Calculated properties

[DFT (PBE)] ScTaO2 [Pnnm], +1% biaxial strain in the (100) plane, other dimensions held: electronic density of states near the Fermi level (within about 0.2 eV) = 0.304 states/eV per atom
[DFT (PBEsol)] L12 Ni3Mn [Pm-3m]: magnetization M = 1.19 μ_B/atom; vs experiment: saturation moment per atom = 1.02 μB (atomically ordered)
[rev-vdW-DF2] trigonal titanium tungsten aluminum carbide (Ti3W3Al2C4) [P-3m1]: cell volume per atom = 12.3 Å3/atom
[GW (G0W0 from PBE)] orthorhombic tantalum oxide (Ta2O5) [Cmmm], uniaxial [010] strain of +2%: calculated band gap = 3.42 eV; vs experiment: unstrained Ta2O5 (Amm2): band gap = 4.0 eV (powder, diffuse reflectance)